Calculated properties

- B20 PtAl in P213: DFT-LDA magnetization M 0.00 μ_B/atom
- RbScHBP2O9 in P-1: r2SCAN meta-GGA magnetization M 0.00 μ_B/atom
- HfMoN2 in Pnma: r2SCAN meta-GGA magnetization M 0.00 μ_B/atom
- orthorhombic Sm3Ir in Pnma, #62: r2SCAN meta-GGA (remark: 4f moments left out) magnetization M 0.08 μ_B/atom
- orthorhombic HfMoSi in Pnma, #62: r²SCAN+rVV10 magnetization M 0.00 μ_B/atom
- Be15HgGe16P32 in P-4: HSE06 hybrid DFT magnetization M 0.00 μ_B/atom
- cubic Cu3VS4 in P-43m, #215: HSE06 hybrid DFT magnetization M 0.00 μ_B/atom
- hexagonal MnPtGa: r2SCAN meta-GGA magnetization M 1.36 μ_B/atom; vs expt.: saturation moment per atom = 0.8767 μB (Ni2In type, powder, 4 K, VSM magnetometry)
- Sr11LaFe6Mo6O36 in P1: r²SCAN+U magnetization M 0.38 μ_B/atom
- CrB-type YCo in Cmcm, #63: r2SCAN meta-GGA magnetization M 0.00 μ_B/atom; vs expt.: YCo (amorphous): saturation moment per atom = 0.3 μB (film, 4.2 K)
- trigonal Ge3TeSe2 in P3m1, #156: vdW-DF3-opt2 magnetization M 0.00 μ_B/atom
- orthorhombic Mg3ZnTe4 in Pmm2, #25: r²SCAN+rVV10 magnetization M 0.00 μ_B/atom
- orthorhombic BaInBi in Pnma, #62: r²SCAN+rVV10 magnetization M 0.00 μ_B/atom
- SrCrO4 in I41/a: r²SCAN+U magnetization M 0.00 μ_B/atom
- SrAlH5 in Pnma: r2SCAN meta-GGA magnetization M 0.00 μ_B/atom
- triclinic Ca12ZrTi11(BO3)24 in P-1, #2: r2SCAN meta-GGA magnetization M 0.00 μ_B/atom